DFT results

alpha-SnSe, 2D slab, 2 layers thick by LDA → calculated bandgap 0.81 eV [experiment: SnSe (alpha phase monolayer, staggered black-phosphorus type, Pnma): band gap 2.12 eV (monolayer, film, 4.2 K, scanning tunneling spectroscopy)]
monoclinic HfSe2 (P21/c), (001) slab, thickness t = 16.2 Å by r²SCAN → valence band maximum below the vacuum level 5.57 eV